First-principles data

* BaMgS2O8 (R-3): GW (G0W0@r²SCAN) theoretical maximum bandgap in the neighbourhood of the Fermi energy 9.240 eV, theoretical occupied-unoccupied gap 9.240 eV
* monoclinic Pt2NiAgCu8 (No. 10): GGA-PBEsol average DOS within approximately ±0.4 eV of the Fermi level 0.585 states/eV per atom
* orthorhombic V2ReMoS8 (No. 25), neutral O interstitial, 24-atom host supercell: rVV10 average DOS within approximately ±0.4 eV of the Fermi level 0.356 states/eV per atom
* monoclinic aluminium tribromide (No. 12): rev-vdW-DF2 atomic volume 27.0 Å3/atom [experiment: AlBr3 (P21/c): volume = 34.16 Å³/atom (293 K, diffraction)]
* tetragonal Nb5Mo4Co (No. 123), (110) surface plane, 9.0 Å thick: HSE06 hybrid DFT work function φ 4.59 eV
* CoPt2O6, (10-10) film, about 13 Å thick (on the ordered crystal's own axes), with S for the outermost O: GGA-PBEsol work function φ 5.57 eV
* orthorhombic lunar caustic (No. 18), Cd on the Ag site, substituted fraction x = 1/8: PET-OMat-S (machine-learned potential) ΔE_sub -0.91 eV
* Na2AgCl3 (I4/mmm), (110) surface, 11.1 Å film: r2SCAN meta-GGA ionization potential (IP) 5.55 eV
* Pd2AuCu2, (001) film, about 9 Å thick ({110} on the underlying tetragonal axes), with Ni for the outermost Pd: HSEsol theoretical band gap Eg 0.00 eV
* tetragonal ordered Cd0.2Zn0.8O (No. 82), P on the O site (next to 1 Cd and 3 Zn), substituted fraction x = 1/15: GGA-PBEsol ΔE_sub 4.33 eV
* monoclinic ZrGeSi2O8 (No. 6): r2SCAN meta-GGA atomic volume 9.4 Å3/atom
* orthorhombic V4Nb2MoWTe16 (No. 38): rVV10 heat of formation -0.23 eV atom⁻¹